| Compound | Symmetry | Case | Theory | Remark | Highest optical phonon frequency at Γ [cm^-1] | experiment |
|---|---|---|---|---|---|---|
| ordered Sn$_{0.5}$Si$_{0.5}$O$_2$ | Cmmm | under biaxial strain of +3% in the (001) plane, other dimensions fixed | DFT-PBEsol | without LO-TO splitting | 750 | - |
| trigonal tellurium | - | strained +4.5% in shear between [1$\bar{1}$00] and [0001] | r2SCAN+D4 | without LO-TO splitting | 142 | unstrained Te (crystalline tellurium, P3121): highest zone-centre phonon = 142 cm⁻¹ (Raman scattering) |